Benchmark for MnRuP (P-62m)

### Bulk modulus
| source | value | notes |
|---|---|---|
| r2SCAN | 195 GPa | calculated |
| expt. | 158 GPa | hexagonal Fe2P-type, powder, 300 K, high-pressure synchrotron XRD |